Calculated properties

PBEsol predicts that CrB-type CaSi (remark: doubtful) has an average electron speed at the Fermi level of 3.429 10⁵ m/s.
HSE06 gives cubic K₂NaScF₆ (No. 225) (on the lattice of K2NaAlF6) a calculated energy gap of 9.88 eV.
PBEsol gives NiPtCu2 (I4/mmm) a minimum optical phonon frequency ω_min at the Γ point (imaginary modes negative) of 144.9 cm^-1, an ab-plane electron-phonon resistivity at 300 K of 6.519 μΩ·cm, a c-axis resistivity due to electron-phonon scattering at 300 K of 7.572 μΩ·cm, an electron-phonon mass enhancement parameter λ of 0.223 and a conduction-electron mean free path at 300 K of 12.79 nm.
Experiment gives Si (cubic diamond, Fd-3m) at ambient pressure a bulk modulus of 98 GPa (298 K). PBE predicts that Si (at 6 GPa) has a K_0 of 114 GPa.
PET-MAD-S 1.6 (machine-learned potential) predicts that tetragonal GeSi₂ (No. 119) has a lattice thermal conductivity at 300 K, averaged over x, y and z of 77.13 W m-1 K-1, a κ_ph(300 K) perpendicular to the c axis of 84.95 W m-1 K-1, a lattice thermal conductivity parallel to c (300 K) of 61.49 W m-1 K-1 and an isotopically pure lattice thermal conductivity κ_pure at 300 K, averaged over x, y and z of 87.66 W m-1 K-1.
HSEsol predicts that Cu3AgBr4 (Pm-3m) has a calculated energy gap of 1.60 eV.
Experimentally, Ag (Fm-3m) at ambient pressure has a plasma energy of 9.17 eV (Drude fit to measured dielectric function). LDA gives Ag (Fm-3m) (at 20 GPa) a near-Fermi-level density of states (DOS, window half-width ≈ 0.2 eV) of 0.242 states/eV per atom, an average electron speed at the Fermi level of 14.77 10⁵ m/s, a free-carrier plasma energy averaged over all directions of 9.701 eV and a (ρλ)_avg over directions of 7.777 10⁻¹⁶ Ω m².
PET-OMAD-S (machine-learned potential) gives trigonal Sn₃Se₂Te (No. 164) a K_0 of 46 GPa.
In experiments on Ta2B (I4/mcm), the volume is 13.56 Å³/atom (diffraction). r2SCAN predicts that trigonal Ta₂B (No. 164) has a volume per atom of 14.5 Å^3/atom.
Experimentally, AlSb (F-43m) has a band gap of 1.58 eV (sphalerite, 300 K, indirect). HSE06 gives AlSb (F-43m) a calculated energy gap of 1.74 eV.
PBEsol gives tetragonal Ca₃BN₃ (No. 123) (-1.2% biaxial strain in the (001) plane) a K_0 of 94 GPa.
PBEsol predicts that trigonal ZrWN (No. 156) (remark: doubtful) has an ab-plane electron-phonon resistivity at 300 K of 20.80 μΩ·cm, a c-axis resistivity due to electron-phonon scattering at 300 K of 15.92 μΩ·cm, an electron-phonon mass enhancement parameter λ of 0.424 and a conduction-electron mean free path at 300 K of 7.265 nm.